Computed values

We ran r²SCAN on W2MoV3Si3 (I4mm, No. 107) and found that its average volume per atom is 13.9 Å³/atom.
When ZnSc2O4 (Fd-3m, No. 227) is calculated with MACE-MPA-0 (machine-learned potential), the average volume per atom is 12.2 Å³/atom.
We ran GGA-PBE on NbN (P-62m, No. 189) and found that its mass density is 7.738 g/cm³, its mean nearest-neighbour distance is 2.086 Å, its cell parameter a is 5.228 Å, its lattice parameter c is 2.908 Å and its min. NN distance for Nb is 2.042 Å. Experiment gives NbN (phase not stated) a density of 8.4 g/cm³ (298 K).
We ran SevenNet-l3i5 (machine-learned potential) on Sr2RuSnO6 (I4/m, No. 87) (remark: not the ground state) and found that its formation energy is -1.95 eV atom⁻¹.
When Tl2Ga2Se3Te (P3m1, No. 156) is calculated with PET-OMAD-S+D3(BJ) (machine-learned potential), the bulk modulus B_0 is 36 GPa.
When SrCaTiZrO6 (F-43m, No. 216) is calculated with GGA-PBE, the average volume per atom is 13.1 Å³/atom.
We ran rigid-ion Morse (force field) on MgZn5O6 (P3m1, No. 156) (under biaxial strain of -1.5% in the (10-10) plane) and found that its average volume per atom is 11.6 Å³/atom.
When In2GaAlN4 (Cm) is calculated with GGA-PBE, the reciprocal of the direction-averaged inverse hole effective mass is 0.292 mₑ.
We ran revTPSS on Cr3Pt (P6_3/mmc, No. 194) and found that its average volume per atom is 12.3 Å³/atom. In the lab, Cr3Pt (Pm-3n) shows a volume of 13.03 Å³/atom (diffraction).
We ran GGA-PBE on GaN (R-3m, No. 166) and found that its elastic tensor component C33 is 380.8 GPa, its elastic tensor component C44 is 58.24 GPa, its Poisson's ratio (Hill) is 0.235, its aggregate compressional wave velocity V_P is 6.728 km s⁻¹, its polycrystalline transverse sound velocity is 3.958 km s⁻¹ and its Θ_D (elastic) is 562.2 K. In experiments on GaN (P63mc), the Poisson's ratio is 0.255 (isotropic average of measured elastic constants), the longitudinal speed of sound is 7.799 km/s (single crystal, average of measured single-crystal elastic constants), the transverse speed of sound is 4.444 km/s (single crystal, average of measured single-crystal elastic constants) and the Debye temperature is 600 K (298 K).
We ran LDA (VWN) on Co3Te4 (Fd-3m, No. 227) (under biaxial strain of +3% in the (001) plane) and found that its net magnetization is 0.00 μ_B/atom.
When InGaTe2 (P-6m2) is calculated with PBE+D3(BJ), the cell parameter a is 4.191 Å, the lattice parameter c is 17.15 Å, the mass density is 5.599 g/cm³ and the mean nearest-neighbour distance is 2.694 Å.